DFT results

At the G0W0 from r2SCAN level, β-Si3N4 [P63/m] shows a theoretical least direct gap by G0W0 with spin-orbit coupling of 6.98 eV and a theoretical excess of the least direct gap over the band gap by G0W0 with spin-orbit coupling of 0.23 eV.
According to r2SCAN+rVV10, monoclinic InGaTiO5 [P21/c, No. 14] has a density of 5.90 g/cm³ and a cohesive energy of 5.59 eV/atom.
According to r2SCAN meta-GGA, tetragonal Sr4SiSe2 [I-42d, No. 122] has a density of 4.11 g/cm³, an energy above competing phases of 80 meV/atom and a cohesive energy of 3.89 eV/atom.
At the r2SCAN meta-GGA level, MoPO4 [Cmcm] shows a bulk modulus of 102 GPa.
According to r2SCAN+rVV10, trigonal Mg9Si2Te12 [P-31m, No. 162] has a theoretical least direct gap of 0.64 eV.
At the r2SCAN meta-GGA level, tetragonal BaRe2C2 [I4/mmm, No. 139] shows a theoretical band gap of 0.00 eV.
According to r2SCAN+rVV10, NdOCl [P4/nmm] has a volume of 18.3 Å³/atom. In experiments on NdOCl (P4/nmm), the volume is 18.25 Å³/atom (diffraction).
At the r2SCAN meta-GGA level, trigonal Hf9ZrInGa3C6Sb [P3m1, No. 156] (remark: the magnetic order is undecided) shows a largest atomic moment of 0.44 μB, a magnetisation of 0.03 T, a size of the spin polarisation at Fermi level of 2 % and a lead of parallel spins over the best other order of 0.0 meV per magnetic atom.
According to r2SCAN+rVV10, rhombohedral W13Mo3S31 [R3m, No. 160] has a volume of 18.3 Å³/atom.
At the r2SCAN meta-GGA level, orthorhombic Th4Ni3Ge [Pmm2, No. 25] shows a volume of 22.5 Å³/atom.
At the r2SCAN meta-GGA level, K2CdO2 [C2/c] shows a density of 3.80 g/cm³, an energy above competing phases of 8 meV/atom and a cohesive energy of 2.98 eV/atom.
According to r2SCAN+rVV10, Tl2TeCl6 [Fm-3m] has a density of 4.97 g/cm³, an energy above competing phases of -45 meV/atom and a cohesive energy of 2.71 eV/atom.
At the DFT (PBEsol) level, monoclinic Pt2AlGe(001) [P21/c, No. 14] shows a surface energy of 1.56 J/m2.
At the r2SCAN+rVV10 level, cubic Nb3WC4 [Pm-3m, No. 221] shows a shear modulus of 216 GPa and a Young's modulus of 533 GPa.
According to HSE06 hybrid DFT, tetragonal ordered Mg0.75Zn0.25O [I4/mmm, No. 139] (carriers: holes) (remark: or more) has a hole mass in HSE06, in the heaviest direction of 50 mₑ.
At the r2SCAN meta-GGA level, MgIr3Ge2 [Pnma] shows a net moment of 0.00 μB/atom.
According to r2SCAN meta-GGA, the (100) surface of AlBr [F-43m] (remark: perhaps lowered by a distortion) has a surface energy of 0.14 J/m2.
According to a learned potential, on slabs that it relaxed and DFT didn't, BaLa2ZnSe5 [I4/mcm] has a mean surface energy of the equilibrium shape, from slabs that a learned potential relaxed and DFT didn't of 0.71 J/m², a share of the equilibrium shape on its main form of face, from slabs that a learned potential relaxed and DFT didn't of 41 %, a flatness of the equilibrium shape, from slabs that a learned potential relaxed and DFT didn't of 1.02, an elongation of the equilibrium shape, from slabs that a learned potential relaxed and DFT didn't of 1 and a sphericity of the equilibrium shape, from slabs that a learned potential relaxed and DFT didn't of 0.96.
At the r2SCAN meta-GGA level, rhombohedral BaPd7ClF15 [R3, No. 146] (remark: the magnetic order is undecided) shows a net moment of 0.08 μB/atom.
At the r2SCAN meta-GGA level, SrSi4O9 [C2] shows an energy of formation of -3.06 eV/atom.
According to r2SCAN+rVV10, orthorhombic CdAl2SiP4 [Pmn21, No. 31] has an energy of formation of -0.50 eV/atom.
According to r2SCAN meta-GGA, orthorhombic Hf(CN2)Cl2 [Cmmm, No. 65] has a theoretical least direct gap of 2.10 eV.
According to r2SCAN meta-GGA, Ac2TeSe2 [I-42d] has a volume of 33.3 Å³/atom.
According to r2SCAN meta-GGA, orthorhombic Cu5Sn4 [Imm2, No. 44] has an energy of formation of 0.04 eV/atom.
At the r2SCAN meta-GGA level, trigonal NdMg2P2 [P-3m1, No. 164] shows a volume of 21.6 Å³/atom.
According to r2SCAN meta-GGA, hexagonal WC(10-11) has a surface energy of 4.05 J/m2. When WC (P-6m2) is measured, the mean surface energy is 2.8 J/m².
According to r2SCAN meta-GGA, orthorhombic Sc5Hf6N12 [Cmcm, No. 63] has a shear modulus of 141 GPa and a Young's modulus of 352 GPa.
At the r2SCAN meta-GGA level, orthorhombic Ca5La5Ge6 [Amm2, No. 38] shows a theoretical band gap of 0.00 eV.
According to r2SCAN+U ΔSCF, scaled to measurement, tetragonal CaYAlO4 [I4mm, No. 107] has an estimated energy of Ce³⁺'s lowest 4f-5d absorption of 3.23 eV.
According to DFT-LDA, rhombohedral CuRuO2 [R-3m, No. 166] has a density of 7.86 g/cm³, an energy above competing phases of 209 meV/atom and a states at Fermi level of 0.53 per eV per atom.
According to r2SCAN meta-GGA, a single oxygen impurity atom in hexagonal Lu2ZrN3 [P63/mmc, No. 194] has a heat of solution of O on N's site of -6.63 eV, a heat of solution of O on N's site at saturation of -0.54 eV and a change of volume by one atom of O on N's site of -0.9 Å³.
According to r2SCAN meta-GGA, cubic VW(111) [Fd-3m, No. 227] has a surface energy of 3.30 J/m2.